* Sn3S2Se4 in Cm, +0.5% biaxial strain in the (001) plane: rVV10 calculated E<sub>g</sub> (direct) 0.540 eV
* Y2ZrP3 in Fmmm: HISS+SOC volume per atom 20.9 Å³/atom
* CuAl2-type Fe<sub>2</sub>B, at 8 GPa: r2SCAN+SOC magnetic moment per atom 1.51 μ_B/atom; vs measured: Fe2B (I4/mcm): net moment = 1.27 μB/atom (at a low temperature, by magnetometry, on a single crystal)
* CdHgZn2Te4 in Cm, +1% uniaxial strain along [100]: r2SCAN meta-GGA calculated band gap E<sub>g</sub> 0.79 eV
* LiK₂AlCl₆ in Fm3̄m: DFT-LDA calculated E<sub>g</sub> (direct) 4.024 eV
* CsBi<sub>2</sub>F<sub>7</sub> in Cmmm, +1.5% uniaxial strain along [001], other dimensions held: SOGGA calculated E<sub>g</sub> (direct) 3.539 eV
* Pd<sub>2</sub>CuZn in C2/m: DFT (PBEsol) density of states within about 0.2 eV of the Fermi energy 0.431 states/eV per atom, average Fermi velocity 6.752 10⁵ m/s, G<sub>VRH</sub> 55.15 GPa, E<sub>Hill</sub> 149.5 GPa, Poisson's ratio (Hill) 0.355, longitudinal wave speed c<sub>L</sub> in a polycrystal 4.843 km s⁻¹
* ordered In<sub>0.5</sub>Al<sub>0.5</sub>P<sub>0.5</sub>As<sub>0.5</sub> in R3m: PBEsol on HSE06 bands with spin–orbit coupling isotropic average of the electron mobility at room temperature 1103 cm²/Vs, electron mobility (⊥ c, 300 K) 1101 cm²/Vs, μ<sub>e</sub>,∥c (300 K) 1107 cm²/Vs, mean μ<sub>e</sub> in the strained plane at room temperature 1101 cm²/Vs, cross-plane electron mobility (normal to the strained plane, 300 K) 1107 cm²/Vs, p-type carrier mobility at room temperature (orientational average) 185.2 cm²/Vs